When IrCu2Sn (R3m) (at 2.5 GPa) is calculated with LDA, the calculated band gap Eg is 0.00 eV.

When CdI2-type HfS2 (biaxial ε∥ = -3%, (0001) plane) is calculated with HSE03, the calculated direct band gap is 2.196 eV.

We ran PET-OMAD-S (machine-learned potential) on RuRh (P2/m) (+1.5% biaxial strain in the (010) plane) and found that its mean atomic volume is 13.6 Å3/atom.

When ε-TiH2 (I4/mmm) (biaxial ε∥ = -0.8%, (001) plane) is calculated with vdW-DF2, the lowest zone-centre optic mode frequency (negative when imaginary) is 998.7 cm-1.

Experiment gives ZrC (Fm-3m) a volume of 12.98 Å³/atom (298 K, diffraction). We ran PBE on ZrC (P6_3/mmc) and found that its mean atomic volume is 13.8 Å3/atom.

When SnGe (I-4m2) is calculated with PBEsol, the E_f is 0.10 eV atom⁻¹.

When BaSrHf2O6 (P4/mmm) is calculated with PBEsol, the mean atomic volume is 14.1 Å3/atom.

When Cd4S3Se (Amm2) (+3% uniaxial strain along [010]) is calculated with HSE06, the calculated direct band gap is 1.747 eV.

When Cd2ZnS3 (P3m1) is calculated with PET-OMAD-S (machine-learned potential), the mean atomic volume is 22.8 Å3/atom.

We ran PBEsol on VNbC2 (P-6m2) and found that its a-axis length is 3.027 Å, its cell parameter along the c axis is 4.970 Å, its mass density is 7.066 g/cc, its average nearest-neighbor distance is 2.114 Å, its shortest V–neighbor distance in the first coordination shell is 2.082 Å and its longest V–X distance (X = first-shell neighbor) is 2.082 Å.

When YScIn2N4 (P-1) is calculated with LDA (remark: doubtful: it includes the strain energy of another functional's geometry), the E_f is -1.06 eV atom⁻¹.

We ran PBE on Ca2TiSnO6 (P4/mmm) (cell parameters taken from Pb2TiSnO6) and found that its calculated direct band gap is 2.358 eV.

As measured, ZrO2 (Fm-3m) has a band gap of 5.8 eV (cubic fluorite, indirect). We ran r²SCAN on cubic ZrO2 (Fm-3m) and found that its calculated band gap Eg is 3.91 eV.

When LaPbAlTiO6 (P4_2/mmc) (biaxial ε∥ = -1%, (001) plane) is calculated with r²SCAN, the relative change in the (001) interplanar spacing is 0.853 %.

When BaEuNi4P4 (C2/m) (ε_biax = +2.4% in the (100) plane, all other strains zero) is calculated with PBEsol, the net spin moment is 0.70 Bohr magnetons per atom.

We ran r²SCAN on Be2Ir4GaAl (R-3m) (biaxial ε∥ = +0.8%, (0001) plane) and found that its mean atomic volume is 12.5 Å3/atom.

As measured, unstrained C (diamond, Fd-3m) has an electronic permittivity of 5.7 (from n squared) and a refractive index of 2.417 (white light). As measured, unstrained C (graphite, P63/mmc) has a size of the birefringence of 0.5 (single crystal). We ran PBE on C (Fd-3m) (biaxial ε∥ = +3%, (001) plane) and found that its average high-frequency dielectric constant is 5.849, its polarization-averaged long-wavelength refractive index is 2.418 and its refractive index difference ne − no is -0.085.

When TaMo3Se8 (Imm2) (biaxial ε∥ = -1%, (010) plane) is calculated with PBE (remark: doubtful), the DOS near EF (about ±0.4 eV) is 0.277 states/eV per atom.

We ran PBE+U on AgMnVO4 (Pnma) and found that its maximum local spin moment is 4.600 μB.

We ran LDA on Rb2TaNbO6 (P4/mmm) (remark: without LO-TO splitting) and found that its highest-frequency Γ mode without LO–TO splitting is 792 cm-1.

When Hf3ZrC3N (Pmmm) is calculated with PBE, the E_f is -1.23 eV atom⁻¹.

We ran PET-OMat-S (machine-learned potential) on V2WTa (Fm-3m) (remark: without LO-TO splitting) and found that its highest-frequency Γ mode without LO–TO splitting is 246 cm-1.

In experiments on GeO2 (amorphous), the density is 3.667 g/cm³. When GeO2 (P6_322) is calculated with PBE, the mass density is 3.190 g/cc, the average nearest-neighbor distance is 1.750 Å, the a-axis length is 5.207 Å, the cell parameter along the c axis is 9.277 Å and the mean Ge-site bond distance (CN = 4) is 1.757 Å.

When NaAgCl2 (R3m) is calculated with revPBE (remark: doubtful: it includes the strain energy of another functional's geometry), the E_f is -1.08 eV atom⁻¹.

When Sr2RuTiO6 (I4/m) is calculated with PBEsol, the DOS(EF) is 0.249 states/eV per atom and the maximum local spin moment is 1.328 μB.

When D022 NbAl3 is calculated with LDA, the mean atomic volume is 15.3 Å3/atom.

We ran SevenNet-l3i5 (machine-learned potential) on RuCo2PdSi8 (P4/mmm) (remark: doubtful: it relaxed to a cell whose proportions differ from the given one's by over 8%) and found that its mean atomic volume is 14.1 Å3/atom.

When Cs2RbBiH6 (Fm-3m) is calculated with r²SCAN, the mean atomic volume is 24.1 Å3/atom.

Experimentally, unstrained Ta2O5 (Pmmm) has a volume of 12.73 Å³/atom (diffraction). We ran PET-OMAD-S (machine-learned potential) on Ta2O5 (Cmmm) (-1.5% uniaxial strain along [100]) and found that its mean atomic volume is 13.7 Å3/atom.

We ran PET-MAD-S 1.6 (machine-learned potential) on Co2Ni2TiGe (P3m1) (at 5 GPa) and found that its mean atomic volume is 11.1 Å3/atom.

We ran rigid-ion Morse (force field) on TiGeO4 (Cmmm) (biaxial ε∥ = +0.5%, (010) plane) and found that its strain-induced change in total energy is 0.927 meV atom⁻¹ and its average in-plane stress (tensile positive) is 2.966 GPa.

When GeSi2N4 (Pm) (under uniaxial strain of +1.6% in the [001] direction) is calculated with PBEsol, the mean atomic volume is 11.2 Å3/atom.